First-principles data

r2SCAN meta-GGA predicts that tetragonal LaPd$_{2}$P$_{2}$ in I4/mmm, no. 139 has a bulk modulus K of 132 GPa.
r2SCAN meta-GGA predicts that monoclinic KGdW$_{2}$O$_{8}$ in C2/c, no. 15 has a bulk modulus K of 100 GPa.
r²SCAN+U+rVV10 predicts that InCrTeO6 in P-31c has a bulk modulus K of 181 GPa.
r2SCAN meta-GGA predicts that hexagonal Zr$_{5}$Ge$_{3}$C in P6$_{3}$/mcm, no. 193 has a bulk modulus K of 142 GPa.
r2SCAN meta-GGA predicts that orthorhombic MgFeGaO$_{4}$ in Imma, no. 74 has a bulk modulus K of 179 GPa.
r²SCAN+rVV10 predicts that hexagonal Y$_{3}$SiN$_{2}$ in P6$_{3}$/mmc, no. 194 has a bulk modulus K of 129 GPa.
r2SCAN meta-GGA predicts that Ca3Y4S8 in C2/m has a bulk modulus K of 69 GPa.
r²SCAN+U gives CaMn2O4 in Pbcm a bulk modulus K of 127 GPa.
r²SCAN+rVV10 gives dmitryivanovite (CaAl$_{2}$O$_{4}$) a bulk modulus K of 96 GPa.
r²SCAN+rVV10 predicts that monoclinic GeC$_{6}$As$_{2}$H$_{18}$Cl$_{4}$ in P2$_{1}$/c, no. 14 has a bulk modulus K of 12 GPa.
r²SCAN+U+rVV10 gives monoclinic NiGeO$_{3}$ in C2/c, no. 15 a bulk modulus K of 155 GPa.
DFT (PBEsol) predicts that WC-type NbN has a bulk modulus K of 338 GPa. Experimentally, NbN (hexagonal epsilon-NbN, P63/mmc) has a bulk modulus of 373.3 GPa (ceramic, 300 K, ultrasonic interferometry).
r²SCAN+rVV10 gives cubic BaS in Pm-3m, no. 221 a bulk modulus K of 52 GPa. Measurements on it find a bulk modulus of 21.4 GPa (8-coordinate, high-pressure phase).
r2SCAN meta-GGA predicts that monoclinic ScZr$_{4}$N in C2/c, no. 15 has a bulk modulus K of 104 GPa.
r2SCAN meta-GGA predicts that monoclinic CaLaMgNbO$_{6}$ in Pc, no. 7 (no spin) has a bulk modulus K of 152 GPa.
r2SCAN meta-GGA predicts that tetragonal Cd$_{2}$SeS in P-4m2, no. 115 has a bulk modulus K of 56 GPa.